Fe6Ga2B (P4/mmm) by DFT (r2SCAN) -> volume per atom 11.7 Å^3/atom
Ce3Rh4Si4 (Immm), (105) surface plane by DFT (r2SCAN) (remark: perhaps lowered by a distortion) -> surface energy σ 1.46 J/m²
CoRu3 (P-6m2), (10-10) surface by DFT (r2SCAN) -> surface energy σ 2.71 J/m²
A-site-ordered perovskite LaCu3Fe4O12 by DFT (r2SCAN) -> maximum atomic magnetic moment μ_max 3.37 μB, volume magnetization μ0M 0.82 T, Fermi-level spin polarization magnitude 93 %, min(E_non-FM) − EFM 19 meV per magnetic atom; vs measured: ordered moment = 4.03 μB (for Fe, 50 K, neutron powder diffraction)
Li8CrO6 (P63cm) by r2SCANh -> volume per atom 9.2 Å^3/atom
Cs3MgF5 (I4/mcm) by DFT (r2SCAN) -> volume per atom 22.3 Å^3/atom
La3Mg3Ru2 (C2/m), (100) surface plane by DFT (r2SCAN) (remark: on the Mg side of (100), O next to La and Mg, H to La, Mg and Ru) -> H2O dissociation barrier relative to the adsorbed molecule at the r2SCAN level 0.06 eV, r2SCAN transition-state energy for H2O dissociation -0.565 eV
Zn16Ti7SiO32 (C2) by r2SCANh -> density 5.39 g cm⁻³, formation energy with respect to competing phases 22 meV/atom
K2Ag2GeSe4 (Fddd), neutral vacant Se site (VSe), Se-rich by r2SCAN+rVV10 -> defect formation energy 1.81 eV
CuGe2As3 (Cc) by DFT (r2SCAN) -> density 5.46 g cm⁻³, formation energy with respect to competing phases -12 meV/atom, cohesive energy Ec 3.44 eV atom⁻¹, density of states at the Fermi level 0.03 per eV per atom
Hf6Zr3N (Cmc21) by DFT (r2SCAN) -> density 10.84 g cm⁻³, formation energy with respect to competing phases 21 meV/atom, cohesive energy Ec 6.42 eV atom⁻¹, density of states at the Fermi level 0.64 per eV per atom
Bi2ZrO5 (Pnma), substitutional vanadium on the Zr site by the study of a defect (r2SCAN, against HSE06's band edges) -> formation energy of the defect with the Fermi level at mid-gap, under growth conditions that favour it 2.01 eV
Pt2Bi3Sb (P21), (001) surface plane by r2SCAN+rVV10 -> surface energy σ 0.87 J/m²
Cd3O2Cl2 (P21/c) by r2SCAN+rVV10 -> calculated VBM–CBM gap 1.77 eV
Cu2TiTe3 (C2/m) by DFT (r2SCAN) -> density 6.51 g cm⁻³, formation energy with respect to competing phases -20 meV/atom, cohesive energy Ec 3.70 eV atom⁻¹, density of states at the Fermi level 0.03 per eV per atom
Fe4Ir (I4/m), (501) surface by DFT (r2SCAN) -> surface energy σ 2.71 J/m²